GaAlAs2 in P3m1, neutral V_As defect (site 2 of 6), calculated in a cell of 48 atoms by DFT (PBEsol) (remark: doubtful: the moment doesn't fit the electron count, so bands are partly filled on this k-mesh) -> total spin moment per cell 0.778 Bohr magnetons, maximum spin magnetic moment on a single atom 0.048 Bohr magnetons
Zn2SeTe in R3m, Sb_Se defect, 1 of 7 replaced by DFT (PBEsol) -> substitutional energy 2.02 eV
ZrO2 (zirconium oxide) in Pca2_1, (100) facet, 5.3 Å thick film by DFT (PBE) -> theoretical electronic band gap 3.73 eV; vs experiment: bulk ZrO2 (phase not stated): band gap 5.8 eV (indirect)
ZrSiTe (zirconium silicon telluride) in P4/nmm, (100) facet, 9.2 Å thick film by HSE06 hybrid DFT -> theoretical electronic band gap 0.00 eV
InP (indium(III) phosphide), (110) facet, 12.5 Å thick film by PBE+D3(BJ) (remark: doubtful: it includes the strain energy of another functional's geometry) -> specific surface energy 0.81 J m-2; vs experiment: surface energy 0.86 J/m² ((110) face, fracture surface energy)
Cd8Se3STe4 in P3m1 by DFT (PBEsol) -> elastic stiffness coefficient c33 80.13 GPa, elastic stiffness coefficient c44 11.30 GPa, highest Γ-point phonon frequency of the simulation cell 276.6 cm⁻¹, Poisson's ratio (Hill) 0.383, isotropic aggregate VP 3.425 km s⁻¹, transverse wave speed cT in a polycrystalline solid 1.492 km s⁻¹
Sc6GaTe2 in P-62m by PW91 -> theoretical electronic band gap 0.00 eV
Bi2Se3 (bismuth triselenide) in Pnma, (100) facet, 17.5 Å thick film by HSE06 hybrid DFT -> theoretical electronic band gap 1.46 eV; vs experiment: bulk Bi2Se3 (R-3m): optical gap 0.29 eV (295 K, onset of interband absorption in infrared transmittance)
rhombohedral sodium niobium oxide in R3c, N_O defect, 8.33% N doping by DFT (PBE) -> unit cell dimension a 5.584 angstrom, lattice constant c 13.93 angstrom, mean shortest interatomic distance from the doping site 1.975 angstrom, volumetric strain based on volume per atom 1.145 %
PtBiSb in R3, In_Sb defect (site 2 of 2), 1 of 8 replaced by TPSS (remark: doubtful: it includes the strain energy of another functional's geometry) -> substitutional energy 0.51 eV
K3Ta2NbO9 in P4/mmm, neutral V_O defect (site 2 of 4), 30-atom cell, chemical potentials of the pure elements by r2SCAN meta-GGA (remark: doubtful: it includes the strain energy of another functional's geometry) -> formation energy 6.01 eV
Ti2PBr in P-6m2, (11-20) facet, 5.0 Å thick film by DFT (PBE) (remark: doubtful: the gap is so narrow that the bands may be crossed or inverted) -> theoretical min. direct gap 0.069 eV
NaLiTi2O4 in C2/m by DFT (PBE) -> theoretical electronic band gap 0.00 eV
Si5Ge3 in P-43m by Tersoff (force field) -> mixing enthalpy (reference states: Si and Ge, both in space group Fd-3m) 7.872 meV/atom
Y3In2N5 in R-3m, (11-20) facet, 5.2 Å thick film by DFT (PBE) (remark: doubtful: the gap is so narrow that the bands may be crossed or inverted) -> theoretical min. direct gap 0.094 eV
Pt2S2SeTe in P3m1 by PBE+D3(BJ) -> formation energy per atom -0.36 eV per atom
PdAu in P2/m, (001) surface, 18.4 Å film by DFT (PBE) (remark: doubtful: it includes the strain energy of another functional's geometry) -> specific surface energy 0.95 J m-2
Ni (nickel), (311) facet, 9.5 Å thick film by DFT (PBE) -> specific surface energy 2.27 J m-2; vs experiment: Ni (Fm-3m): mean surface energy 2.28 J/m²
CoNi3Si8 in Cmmm, Fe_Ni defect (site 1 of 2), 1 of 6 replaced by DFT (PBEsol) -> N(E) within ~0.4 eV of EF 0.203 states/eV per atom
ScGaIn2O6 in R3 by SevenNet-l3i5 (machine-learned potential) -> bulk elastic modulus 163 GPa
LiAg2Ge in Fm-3m, (110) facet, 9.1 Å thick film by MACE-MPA-0 (machine-learned potential) -> specific surface energy 0.69 J m-2
bronze-phase titania, (001) facet, 12.7 Å thick film by DFT-LDA -> E_vac − E_CBM 4.90 eV; vs experiment: TiO2 (phase not stated): electron affinity 4.1 eV (from conduction band minimum versus vacuum)
C15 Laves phase BaPd2 in Fd-3m, Ag_Pd defect, 1 of 16 replaced by PET-MAD-S 1.6 (machine-learned potential) -> substitutional energy 0.56 eV
Cs2NbSbO6 in Fm-3m by DFT (PBEsol) -> G_VRH 114.9 GPa, VRH-averaged elastic modulus E 278.7 GPa, highest Γ-point phonon frequency of the simulation cell 701.0 cm⁻¹, Poisson's ratio (Hill) 0.213, isotropic aggregate VP 6.742 km s⁻¹, transverse wave speed cT in a polycrystalline solid 4.071 km s⁻¹
MnAu2 in I4/mmm, (001) facet, 17.4 Å thick film by DFT (PBEsol) -> work function φ 4.95 eV
Ta2W2S5Se3 in Cm by PBE+D3(BJ) (remark: doubtful) -> N(E) within ~0.4 eV of EF 0.445 states/eV per atom
Ti3MoSi2C6 in C2, neutral V_Si defect, calculated in a cell of 36 atoms by DFT (PBEsol) (remark: doubtful: the average over energy may be far from the value at the Fermi level itself, and can even change the other way) -> N(E) within ~0.4 eV of EF 0.294 states/eV per atom
Ga2AlN3 in I-4m2, neutral Ga_Al defect, calculated in a cell of 30 atoms by DFT (PBEsol) -> theoretical maximum gap around the Fermi energy 2.321 eV, theoretical energy gap between occupied and unoccupied states 2.321 eV; vs experiment: Ga2AlN3 (alloy, P63mc): band gap 4.09 eV (film, photoluminescence peak)
VRh2Sn in I4/mmm, (100) surface, 6.0 Å film by DFT (PBEsol) -> magnetic moment per atom 0.37 μ_B/atom
rocksalt hafnium mononitride in Fm-3m, Se_N defect, 1 of 16 replaced by DFT (PBEsol) -> substitutional energy 5.21 eV
HfZr3O4S2Te2 in P1 by r2SCAN meta-GGA (remark: doubtful: it includes the strain energy of another functional's geometry) -> ΔH_mix relative to Zr2O2STe (P21) and Hf2O2STe (P21) -1.247 meV/atom
ZrTi2 in P-6m2, (11-20) surface, 11.7 Å film by r2SCAN+rVV10 -> work function φ 4.42 eV